DFT results

compound, space group, functional, remark, result, observed
Eu₂SiO₄, "C2/m, No. 12", r2SCAN+rVV10, -, heat of formation -3.28 eV atom⁻¹, -
BiTh₃Se₄Cl, "Pm, No. 6", HSEsol, -, volume per atom 26.2 Å³ per atom, -
Mn₃VO₆, "C2, No. 5", r2SCAN+U, the magnetic order is undecided, net magnetic moment μ 0.00 μB/atom, -
As₂O₃, "Cc, No. 9", r2SCAN+rVV10, -, volume per atom 15.9 Å³ per atom, As2O3 (P21/c): volume 15.74 Å³/atom (diffraction)